Computed values

When orthorhombic BaSc35As25S10 in No. 47 is calculated with r²SCAN, the bulk modulus is 89 GPa.
We ran r²SCAN on Zr2Fe2GeSi in Pmc21 and found that its bulk modulus is 144 GPa.
When rhombohedral In8W7Se14S8 in No. 146 is calculated with r²SCAN, the bulk modulus is 26 GPa.
When triclinic Nb2MoO8 in No. 1 is calculated with r²SCAN, the bulk modulus is 140 GPa.
When tetragonal LiCd2AlTe4 in No. 82 is calculated with r²SCAN, the bulk modulus is 35 GPa.
We ran r2SCAN+rVV10 on trigonal Zr5Te6 in No. 164 and found that its bulk modulus is 78 GPa.
We ran r2SCAN+U on β-MgMoO4 in C2/m and found that its bulk modulus is 94 GPa.
When tetragonal Zn2GeSiP4 in No. 82 is calculated with r²SCAN, the bulk modulus is 89 GPa.
We ran r²SCAN on cubic Fe3Co4Ni16B6 in No. 216 and found that its bulk modulus is 237 GPa.
We ran r²SCAN on monoclinic SrNb2O6 and found that its bulk modulus is 120 GPa.
When hexagonal Ba2NiIrO6 in No. 187 is calculated with r2SCAN+U, the bulk modulus is 89 GPa.
When AgSnSbTe3 in P3m1 is calculated with r²SCAN, the bulk modulus is 44 GPa.
We ran r2SCAN+rVV10 on orthorhombic Cs3SbO4 in No. 62 and found that its bulk modulus is 31 GPa.
When CoIrSi2 in P21/m is calculated with r²SCAN, the bulk modulus is 224 GPa.
We ran r2SCAN+rVV10 on rhombohedral Sr2IrBe in No. 160 and found that its bulk modulus is 30 GPa.
We ran r²SCAN on rhombohedral K6Li4Ba5Mg5H30 in No. 160 and found that its bulk modulus is 29 GPa.
As measured, Os2B3 (P63/mmc) has a bulk modulus of 396 GPa (equation of state). We ran r²SCAN on hexagonal Os2B3 in No. 187 and found that its bulk modulus is 355 GPa.
When tetragonal MnTiO4 in No. 113 is calculated with r2SCAN+U, the bulk modulus is 237 GPa.
We ran r²SCAN on orthorhombic NaCaBiWO6 in No. 33 and found that its bulk modulus is 43 GPa.
We ran r²SCAN on hexagonal Nb14CrB30 in No. 191 and found that its bulk modulus is 288 GPa.
We ran r²SCAN on rhombohedral Ti2AsSe2 in No. 166 and found that its bulk modulus is 38 GPa.
We ran r²SCAN on hexagonal Hf5NiSb3 in No. 193 and found that its bulk modulus is 131 GPa.
When orthorhombic CuPtO2 in No. 47 is calculated with r²SCAN, the bulk modulus is 185 GPa.
We ran r²SCAN on orthorhombic ZnAlBO4 in No. 62 and found that its bulk modulus is 193 GPa.
We ran r2SCAN+rVV10 on tetragonal KCu2AsS4 in No. 121 and found that its bulk modulus is 56 GPa.
When KNbO2 in P63/mmc is calculated with r2SCAN+rVV10, the bulk modulus is 159 GPa.
We ran r²SCAN on tetragonal Ba24Zr3RuO31S in No. 99 and found that its bulk modulus is 75 GPa.
We ran r²SCAN on cubic FeCoSi2 in No. 225 and found that its bulk modulus is 247 GPa.
We ran r2SCAN+U on triclinic LuY8Mn7O24 in No. 2 and found that its bulk modulus is 172 GPa.
When Sn2Te2Se in C2/m is calculated with r2SCAN+rVV10, the bulk modulus is 39 GPa.
When CaAgP in P63/mmc is calculated with GGA-PBEsol, the bulk modulus is 70 GPa.
When monoclinic K2BeSiS4 in No. 15 is calculated with r²SCAN, the bulk modulus is 35 GPa.